DFT results

[DFT (r2SCAN)] Bi2Al2Pt4ZrHf3 [No. 5]: cell volume per atom = 21 Å³ per atom
[rev-vdW-DF2] Fe3MnSe4F4 [No. 156]: cell volume per atom = 16 Å³ per atom
[PET-MAD-S 1.6 (machine-learned potential)] AlTa2 [No. 140]: cell volume per atom = 17 Å³ per atom
[rVV10] PtSe2Br2 [No. 12]: cell volume per atom = 26 Å³ per atom
[MACE-MPA-0 (machine-learned potential)] Nb4Pb2Sr2BaO15 [No. 156]: cell volume per atom = 14 Å³ per atom
[PET-MAD-S 1.6 (machine-learned potential)] Pt3Rh [No. 221]: cell volume per atom = 15 Å³ per atom
[PET-OMat-S (machine-learned potential)] Hg2SeTe [No. 31]: cell volume per atom = 34 Å³ per atom
[DFT (r2SCAN)] BeMgGe2P3Sb [No. 1]: cell volume per atom = 22 Å³ per atom
[DFT-PBEsol] strontium zirconium oxide [No. 15]: cell volume per atom = 15 Å³ per atom [expt.: SrZrO3 (Pnma): volume 13.79 Å³/atom (diffraction)]
[DFT-PBEsol] Ti2CrCo [P4/mmm]: cell volume per atom = 13 Å³ per atom
[DFT-PBEsol] Cd2SeTe [No. 122]: cell volume per atom = 31 Å³ per atom
[PET-MAD-S 1.6 (machine-learned potential)] GaInZn [No. 129]: cell volume per atom = 20 Å³ per atom
[DFT-PBEsol] Mo6FeVB8 [No. 8]: cell volume per atom = 10 Å³ per atom
[DFT (r2SCAN)] PbNiTh [No. 216]: cell volume per atom = 24 Å³ per atom
[SevenNet-l3i5 (machine-learned potential)] InPd2La3Mg3 [No. 189]: cell volume per atom = 26 Å³ per atom
[DFT-PBEsol] Sn3Cr2Si [No. 5] (remark: not the ground state): cell volume per atom = 18 Å³ per atom
[DFT-PBEsol] Cu2ZnGeS2Te2 [P1]: cell volume per atom = 22 Å³ per atom
[DFT (r2SCAN)] Ag4Cu5 [P-1]: cell volume per atom = 14 Å³ per atom
[DFT-PBEsol] Y2GaSnGe [Cm]: cell volume per atom = 23 Å³ per atom
[DFT (r2SCAN)] Ru2PtAl3 [P4/mmm]: cell volume per atom = 14 Å³ per atom
[DFT (r2SCAN)] Ga2In3PSb4 [No. 160]: cell volume per atom = 31 Å³ per atom
[DFT (LDA)] Sr2CaAsPO8 [R3m]: cell volume per atom = 12 Å³ per atom
[DFT (r2SCAN)] delta-CuTi [No. 123]: cell volume per atom = 14 Å³ per atom [expt.: volume 14.08 Å³/atom (diffraction)]
[OFR2] Cd4Te2SSe [Cm]: cell volume per atom = 30 Å³ per atom
[PET-MAD-S 1.6 (machine-learned potential)] NiSrSO2 [No. 63]: cell volume per atom = 15 Å³ per atom
[DFT (r2SCAN)] AuAgCs2Br2Cl4 [No. 69]: cell volume per atom = 31 Å³ per atom
[DFT (LDA)] AlZnAsS [No. 8]: cell volume per atom = 20 Å³ per atom
[DFT (r2SCAN)] AlB7Sb8 [No. 44]: cell volume per atom = 21 Å³ per atom
[PET-MAD-S 1.6 (machine-learned potential)] ZnCu2I4 [No. 121]: cell volume per atom = 31 Å³ per atom
[r2SCAN+D3(BJ)-ATM] TaHfScO6 [No. 102]: cell volume per atom = 12 Å³ per atom
[DFT (r2SCAN)] Co2La2O5 [No. 15]: cell volume per atom = 13 Å³ per atom
[PET-OMAD-S (machine-learned potential)] WLa2O6 [No. 31]: cell volume per atom = 15 Å³ per atom [expt.: volume 15.04 Å³/atom (298 K, diffraction)]